Simulation summary

Formula; Symmetry; Method; Result; measured
tetragonal Ni-Zn-Sn compound Ni9ZnSn2; P4/mmm; r²SCAN; "shear modulus 84.1 GPa; Young's modulus 220 GPa; Poisson ratio 0.30; density 9.54 g/cm³; hydrostatic bulk modulus 188 GPa; universal anisotropy index 0.72"; -
cubic Ni-Cu-Zn-Ga compound NiCuZnGa; F-43m; r²SCAN; states at the Fermi level 0.32 per eV per atom; -
orthorhombic lanthanum iridium silicide (La2IrSi); Amm2; r²SCAN; "colour CIELAB (L*) 76; colour CIELAB (a*) -2; colour CIELAB (b*) 1; colour CIELAB (C*) 3"; -
monoclinic lanthanum praseodymium bromide (LaPrBr5); P21/m; r2SCAN+rVV10; "hole mass (along b) 5.5 m_e; hole mass (along [101]) 14 m_e"; -
monoclinic thallium scandium chloride (TlScCl4); P2/c; r2SCAN+rVV10 shifted to the HSE06 gap; "refractive index at long wavelengths 1.88; electronic permittivity 3.54; refractive index at 589 nm 1.93; birefringence at long wavelengths 0.066; birefringence at 589 nm 0.078; Abbe number 24"; -
orthorhombic C10H4S4; C2221; r2SCAN+rVV10; volume 12.9 Å³/atom; volume = 13.57 Å³/atom (293 K, diffraction)
tetragonal lanthanum manganese cobalt arsenide (La2MnCo3As4); P-4m2; r²SCAN; "nearest neighbours (Co–As) 2.36 Å; nearest neighbours (Mn–As) 2.56 Å; nearest neighbours (La–As) 3.11 Å"; -
monoclinic Ge2TeSe; Pm; r2SCAN+rVV10; "shear modulus 24.9 GPa; Young's modulus 61.3 GPa; Poisson ratio 0.23; density 5.73 g/cm³; hydrostatic bulk modulus 34.0 GPa; universal anisotropy index 3.6"; Ge2TeSe (alloy, R3m): bulk modulus = 43 GPa (synchrotron powder XRD in a diamond anvil cell)
orthorhombic molybdenum nitride (Mo2N); Pmmn; r²SCAN; bulk modulus 323 GPa; Mo2N (phase not stated): bulk modulus = 301 GPa
orthorhombic yttrium nickel antimonide (Y10NiSb5); Pmc21; r2SCAN+rVV10; "magnetisation 0.060 T; spin polarisation at Fermi level -9 %"; -
orthorhombic K2SiO3; Cmce; r²SCAN; "energy above hull 0.0 meV/atom; cohesive energy 5.02 eV/atom; density 2.72 g/cm³"; K2SiO3 (phase not stated): density = 2.27 g/cm³
monoclinic barium lanthanum manganese oxide (BaLa3Mn4O10); Cc; r2SCAN+U shifted to the HSE06 gap; "refractive index at long wavelengths 2.30; electronic permittivity 5.28; refractive index at 589 nm 1.66; birefringence at long wavelengths 0.362; birefringence at 589 nm 0.673; onset of direct absorption at 1 per μm 1.72 eV"; -
K3Na3MnI8; R-3m; r2SCAN+U+rVV10; formation energy -1.41 eV/atom; -
orthorhombic Ca-Y-Mg compound CaYMg6; Amm2; r²SCAN; "reflectance (450 nm) 61 %; reflectance (550 nm) 68 %; reflectance (633 nm) 74 %; reflectance (650 nm) 74 %"; -
hexagonal strontium platinum germanide (Sr2Pt6Ge3); P-62m; r²SCAN; "colour CIELAB (L*) 76; colour CIELAB (a*) 0.00; colour CIELAB (b*) 1; colour CIELAB (C*) 1"; -
cubic La-Ni-Zn compound La4NiZn; F-43m; r²SCAN; volume 28.1 Å³/atom; -